{"formula": "triclinic Sn₃GeSe₄S₄", "sg": "P1, triclinic", "xc": "r2SCAN+D3(BJ)", "volume [Å³/atom]": 28.9}
{"formula": "orthorhombic TiVO₄", "sg": "Imm2, orthorhombic", "xc": "PBEsol", "volume [Å³/atom]": 10.9}
{"formula": "orthorhombic LiScTi₂O₆", "sg": "Pmc2₁, orthorhombic", "case": "substitutional zinc on the lithium site, 1/4 substitution", "xc": "PET-OMat-S (machine-learned potential)", "substitution energy [eV]": 2.07}
{"formula": "hexagonal MgLaZn (101̄0) surface", "sg": "P6̄2m, hexagonal", "case": "slab thickness = 6.4 Å", "xc": "HSE06", "remark": "doubtful", "density of states within about 0.2 eV of the Fermi level [states/eV per atom]": 0.837}
{"formula": "orthorhombic copper metasilicate", "sg": "Pmma, orthorhombic", "case": "substitutional germanium on the copper site, 1/6 substitution", "xc": "r2SCAN+rVV10", "remark": "not the ground state", "net spin moment of the cell [μB]": 5, "largest spin moment on one atom [μB]": 0.733}
{"formula": "hexagonal ScRuSi (101̄0) surface", "case": "slab thickness = 11.9 Å", "xc": "r2SCAN+SOC", "computed band gap [eV]": 0.00, "experiment": "bulk ScRuSi (Pnma): band gap 0 eV (a metal, no gap)"}
{"formula": "orthorhombic Zr₃TaSi₂ (110) surface", "sg": "Fmm2, orthorhombic", "case": "slab thickness = 4.5 Å", "xc": "PBEsol", "surface energy [J/m2]": 2.23}
{"formula": "trigonal KScSe₂ (101̄0) surface", "sg": "P3̄m1, trigonal", "case": "slab thickness = 13.6 Å", "xc": "N12-SX", "ionization energy [eV]": 5.33}
{"formula": "Fe3RuZn12", "sg": "Amm2", "xc": "HSE12s", "remark": "not the ground state", "computed band gap [eV]": 0.00}
{"formula": "WNi₂", "case": "(110) slab, ~11 Å thick ({111} of the parent cubic lattice), outermost Ni replaced by Fe", "xc": "r2SCAN", "remark": "doubtful", "work function [eV]": 5.36}
{"formula": "Ti3Ni3GeSi2", "sg": "P-62m", "case": "(10-10) surface, 5.3 Å film", "xc": "HSE06", "work function [eV]": 3.49}
{"formula": "PdAuCuSn2", "case": "(11-20) film, about 9 Å thick (on the ordered crystal's own axes)", "xc": "BEEF-vdW", "density of states within about 0.2 eV of the Fermi level [states/eV per atom]": 0.390}
{"formula": "orthorhombic Hf₃Co", "sg": "Cmcm, orthorhombic", "xc": "LDA", "density of states within about 0.4 eV of the Fermi level [states/eV per atom]": 1.192}
{"formula": "orthorhombic BVO", "sg": "Pnna, orthorhombic", "xc": "HSE06", "lattice constant a [Å]": 5.838, "lattice constant b [Å]": 11.01, "lattice constant c [Å]": 4.948}
{"formula": "orthorhombic Ca₃FeN₃ (010) surface", "sg": "Cmcm, orthorhombic", "case": "slab thickness = 9.9 Å", "xc": "HSE06", "remark": "doubtful: it includes the strain energy of another functional's geometry", "surface energy [J/m2]": 0.69}
{"formula": "C15 LaCo2", "sg": "Fd-3m", "xc": "r2SCAN+rVV10", "density of states within about 0.4 eV of the Fermi level [states/eV per atom]": 0.913, "spin polarisation near the Fermi level [%]": -47.50, "largest spin moment on one atom [μB]": 1.153}